{"formula": "Sb3O2S3", "sg": "I4/mmm, tetragonal", "xc": "r2SCAN+rVV10", "mean atomic volume [Å^3/atom]": 18.9}
{"formula": "Sc2MgGe2", "sg": "P4/mbm, tetragonal", "xc": "r2SCAN", "mean atomic volume [Å^3/atom]": 19.3}
{"formula": "Cu2Al2Te3Se", "sg": "C2", "xc": "HSE06", "mean atomic volume [Å^3/atom]": 26.1}
{"formula": "stannite CuZn2InS4", "xc": "r2SCAN+rVV10", "mean atomic volume [Å^3/atom]": 20.1}
{"formula": "TbCo2Ni3", "sg": "Cmmm, orthorhombic", "xc": "r2SCAN", "mean atomic volume [Å^3/atom]": 13.6}
{"formula": "Bi3InSn2Se8", "sg": "C2/m, monoclinic", "xc": "r2SCAN+rVV10", "mean atomic volume [Å^3/atom]": 27.6}
{"formula": "Ba3Sc(CO3)F7", "sg": "Cmcm, orthorhombic", "xc": "r2SCAN+rVV10", "mean atomic volume [Å^3/atom]": 15.1, "experimental value": "volume = 15.43 Å³/atom (diffraction)"}
{"formula": "Sc6RhTe2", "sg": "P-62m, hexagonal", "xc": "r2SCAN", "mean atomic volume [Å^3/atom]": 22.0, "experimental value": "volume = 22.00 Å³/atom (diffraction)"}